{"compound": "ZrO2", "space_group": "P42/nmc", "method": "WC", "theoretical minimum vertical band gap [eV]": 4.154, "lab value": "ZrO2 (tetragonal, P42/nmc): smallest direct gap = 5.87 eV (film, nanostructure, 5 nm layers in Al2O3 nanolaminate, Al2O3 absorption subtracted, optical transmission and reflection)"}
{"compound": "GeSc2SeTe3", "space_group": "Imm2", "method": "r2SCAN meta-GGA", "theoretical minimum vertical band gap [eV]": 0.552}
{"compound": "1T-HfS2", "space_group": "P-3m1", "system": "sheet, 2 layers", "method": "DFT-LDA", "theoretical minimum vertical band gap [eV]": 1.909}
{"compound": "In2AlSb3", "space_group": "#119", "method": "WC", "theoretical minimum vertical band gap [eV]": 0.218}
{"compound": "ordered Mg0.5Hg0.5Se", "space_group": "#156", "system": "(11-20) slab, 6.4 Å slab", "method": "HSE06@PBE", "theoretical minimum vertical band gap [eV]": 2.557}
{"compound": "WSeTe", "space_group": "#186", "system": "nanosheet, 4 layers thick", "method": "r2SCAN+D3(BJ)", "remark": "doubtful: the gap is so narrow that the bands may be crossed or inverted", "theoretical minimum vertical band gap [eV]": 0.023}
{"compound": "zircon-type ZrSiO4", "method": "GGA-PBEsol", "theoretical minimum vertical band gap [eV]": 4.949}
{"compound": "GeSb2Se2Te2", "space_group": "#160", "system": "nanosheet, layer count 1", "method": "LDA (VWN)", "theoretical minimum vertical band gap [eV]": 0.858}
{"compound": "ferroelectric sodium nitrite", "system": "(110) slab, 12.1 Å slab", "method": "HSE06@PBE", "theoretical minimum vertical band gap [eV]": 4.462, "lab value": "bulk NaNO2 (Imm2): optical gap = 3.22 eV (77 K, optical absorption onset)"}
{"compound": "lithium metaaluminate (LiAlO2)", "space_group": "#92", "system": "(001) slab, 7.8 Å slab", "method": "revPBE+D3(BJ)", "theoretical minimum vertical band gap [eV]": 3.906}
{"compound": "Pb4SnSeTe4", "space_group": "#160", "method": "GGA-PBE", "theoretical minimum vertical band gap [eV]": 0.550}
{"compound": "2H-SnS2", "space_group": "P-3m1", "system": "sheet, 2 layers", "method": "PBE0@PBE", "theoretical minimum vertical band gap [eV]": 3.247, "lab value": "bulk SnS2 (CdI2 type (C6), P-3m1): smallest direct gap = 2.88 eV (direct transition, optical absorption)"}
{"compound": "rock-salt cesium chloride", "space_group": "#225", "system": "(110) slab, 9.8 Å slab", "method": "HSE06 hybrid DFT", "theoretical minimum vertical band gap [eV]": 5.422, "lab value": "bulk CsCl (CsCl type, Pm-3m): band gap = 8.3 eV (mostly low-temperature values)"}
{"compound": "beta-germanium(IV) nitride", "space_group": "#176", "system": "(0001) slab, 7.8 Å slab", "method": "GGA-PBE", "theoretical minimum vertical band gap [eV]": 0.630}
{"compound": "Li2PdO2", "space_group": "#71", "system": "(010) slab, 5.7 Å slab", "method": "HSE06@PBE", "theoretical minimum vertical band gap [eV]": 3.286}
{"compound": "HfZrS4", "space_group": "C2/m", "system": "sheet, 1 layer", "method": "HSE06 hybrid DFT", "theoretical minimum vertical band gap [eV]": 1.940}
{"compound": "Sn2GeSeTe2", "space_group": "#156", "system": "(11-20) slab, 8.5 Å slab", "method": "GGA-PBEsol", "theoretical minimum vertical band gap [eV]": 0.641}
{"compound": "ZrNCl", "space_group": "R-3m", "method": "DFT-LDA", "theoretical minimum vertical band gap [eV]": 2.081, "lab value": "smallest direct gap = 3.4 eV (at an unstated temperature, by optical absorption)"}
{"compound": "Ge2NI", "space_group": "#31", "system": "nanosheet, 2 layers thick", "method": "HSE06@PBE", "theoretical minimum vertical band gap [eV]": 1.448}
{"compound": "perovskite barium zirconium sulfide", "space_group": "#62", "system": "(001) slab, 13.9 Å slab", "method": "HSE06@PBE", "theoretical minimum vertical band gap [eV]": 2.093, "lab value": "bulk BaZrS3 (Pnma): band gap = 1.88 eV (powder, diffuse reflectance)"}
{"compound": "ordered Na0.75Li0.25S", "space_group": "#187", "method": "HSE06 hybrid DFT", "theoretical minimum vertical band gap [eV]": 2.308}
{"compound": "Ga3TeSe2", "space_group": "#8", "system": "nanosheet, layer count 1", "method": "PBE+D3(BJ)", "theoretical minimum vertical band gap [eV]": 1.827}
{"compound": "wurtzite CdS", "space_group": "P63mc", "system": "(10-10) surface, 10.7 Å film", "method": "HSE06 hybrid DFT", "theoretical minimum vertical band gap [eV]": 2.456, "lab value": "bulk CdS (wurtzite, P63mc): band gap = 2.42 eV (at Γ)"}
{"compound": "Zn2PI", "space_group": "#156", "system": "(11-20) slab, 6.1 Å slab", "method": "HSE06@PBE", "theoretical minimum vertical band gap [eV]": 3.003}
{"compound": "α-cristobalite germanium oxide", "system": "(001) slab, 5.5 Å slab", "method": "PBE+D3(BJ)", "theoretical minimum vertical band gap [eV]": 1.972, "lab value": "bulk GeO2 (rutile, P42/mnm): band gap = 4.6 eV"}
{"compound": "InGaTe5", "space_group": "#82", "system": "(100) slab, 7.9 Å slab", "method": "HSE06@PBE", "theoretical minimum vertical band gap [eV]": 1.879}
{"compound": "rutile stannic oxide", "space_group": "#136", "method": "GGA-PBEsol", "theoretical minimum vertical band gap [eV]": 0.648, "lab value": "band gap = 3.5 eV (approximate)"}
{"compound": "InGaAlN3", "space_group": "#156", "system": "(11-20) slab, 9.9 Å slab", "method": "PBE0@PBE", "theoretical minimum vertical band gap [eV]": 2.607}
{"compound": "2H-tungsten telluride", "space_group": "#194", "system": "nanosheet, 4 layers thick", "method": "rSCAN", "theoretical minimum vertical band gap [eV]": 1.130}
{"compound": "Cd2ZnS3", "space_group": "#5", "method": "PBE0@PBE", "theoretical minimum vertical band gap [eV]": 3.096}
{"compound": "ordered GeS0.5Se0.5", "space_group": "#26", "system": "nanosheet, 3 layers thick", "method": "GGA-PBE", "theoretical minimum vertical band gap [eV]": 1.083, "lab value": "bulk GeS0.5Se0.5 (alloy, Pnma): smallest direct gap = 1.38 eV (polarised absorption and photoreflectance)"}
{"compound": "PbCdTe2", "space_group": "#186", "method": "HSE06 hybrid DFT", "theoretical minimum vertical band gap [eV]": 1.730}